First-principles data

Crystal & Symmetry & System & Method & Remark & Calculated lowest direct band-gap energy E$_{dir}$ [eV] & lab value \\
\hline
monoclinic Ba$_{2}$BiTaO$_{6}$ & - & -1% equibiaxial strain in (001) & optB88-vdW & - & 2.469 & Ba2BiTaO6 (R-3): band gap = 3.2 eV (film, 40 nm, optical absorption) \\
Cs$_{2}$AlGaS$_{4}$ & C2 & biaxially strained by +2.4% in the (001) plane, cell otherwise fixed & GW (G₀W₀@PBEsol) & - & 4.865 & - \\
Sc$_{2}$GaAlO$_{6}$ & R3 & - & r²SCAN & - & 5.449 & - \\
Cd2HfO4 & Pbam & - & HSE & - & 2.816 & - \\
GaAl$_{5}$N$_{3}$P$_{3}$ & Cm & +1% equibiaxial strain in (001) & PBE0@PBE & - & 1.774 & - \\
HfGeO$_{4}$ & P$\bar{4}$m2 & - & GW (G₀W₀@LDA) & - & 2.544 & - \\
wurtzite CdTe & P63mc & - & revPBE & - & 0.905 & CdTe (P63mc): band gap = 1.47 eV (film, UV-Vis absorption) \\
SnGeSeTe & Pmn2$_{1}$ & +2% [001] uniaxial strain, lateral dimensions fixed & HSE06@PBE & - & 1.007 & - \\
HfZr$_{2}$TiO$_{8}$ & P$\bar{4}$2m & +1.5% equibiaxial strain in (001) & GGA-PBE & - & 3.316 & - \\
LaYO$_{3}$ & P3m1 & uniaxially strained by -0.75% along [0001] & GW (G₀W₀@PBE) & - & 6.085 & - \\
In$_{4}$GaAlN$_{6}$ & Cm & uniaxially strained by -1% along [001] & HSE06@PBE & - & 1.396 & - \\
10H-SiC & P3m1 & - & GGA-PBE & - & 3.123 & SiC (3C, F-43m): smallest direct gap = 6.0 eV (298 K) \\
Sc2O3 & R3m & - & GGA-PBEsol & - & 3.596 & Sc2O3 (Ia-3): band gap = 6.3 eV \\
NaOH & R3m & - & GGA-PBE & - & 3.535 & - \\
InAlO3 & R3m & -1.5% biaxial strain in the (10-10) plane & HSE06@PBE & - & 3.974 & - \\
HfTiO4 & I41md & - & PW91 & - & 2.511 & - \\
half-Heusler TiCoSb & F-43m & +2.4% uniaxial strain along [110] & optB88-vdW & - & 1.614 & - \\
MgZnO$_{2}$ & P3m1 & pressure: 15 GPa & HSE06+D3(BJ)-ATM & - & 3.758 & MgZnO2 (alloy, P63mc): band gap = 4.5 eV (film) \\
Cd$_{2}$SSe & P3m1 & uniaxially strained by +0.5% along [11$\bar{2}$0] & PBE0@PBE & - & 2.321 & - \\
GaN & - & at the lattice parameters of AlN & PW91 & - & 2.388 & unstrained GaN (P63mc): band gap = 3.39 eV (bulk) \\
rhombohedral AgBiSe$_{2}$ & - & - & GGA-PBEsol & doubtful: the gap is so narrow that the bands may be crossed or inverted & 0.734 & - \\
Al2AsSb & R3m & -4.5% uniaxial strain along [0001] & HSE06@PBE & - & 0.934 & - \\
NaLaZr2O6 & P4/mmm & at 6 GPa & LDA & - & 3.227 & - \\
SnSiO$_{4}$ & Cmmm & -1.5% equibiaxial strain in (100) & HSE06@PBE & - & 4.291 & - \\
InS & R3m & - & HSE06@PBE & - & 1.352 & InS (orthorhombic, Pnnm): smallest direct gap = 2.58 eV (single crystal, 10 K, optical absorption) \\
Cu$_{2}$InAlO$_{4}$ & P$\bar{3}$m1 & - & PBE0 & - & 4.177 & - \\
GaInN$_{2}$ & P$\bar{4}$m2 & - & HSE06@PBE & - & 1.333 & In0.5Ga0.5N (alloy, wurtzite, P63mc): band gap = 1.75 eV (film, 295 K, optical absorption) \\
InGaAlN$_{3}$ & Imm2 & - & HSE06@PBE & - & 2.329 & - \\
SnGeSe$_{2}$ & Cmc2$_{1}$ & - & HSE06@PBE & doubtful: the step to a band edge, which was taken from another method's bands, may not hold here & 0.420 & - \\
LaLuAl$_{2}$O$_{6}$ & I$\bar{4}$2m & - & HSE06@PBE & - & 5.619 & - \\
PbZnSnSe$_{4}$ & I$\bar{4}$ & +2% [001] uniaxial strain, lateral dimensions fixed & HSE06@PBE & - & 1.798 & - \\
h-BN & P63/mmc & - & GW (G₀W₀@PBE) & - & 4.908 & BN (hexagonal (layered), P63/mmc): smallest direct gap = 6.42 eV (film, 300 K, photocurrent excitation spectroscopy) \\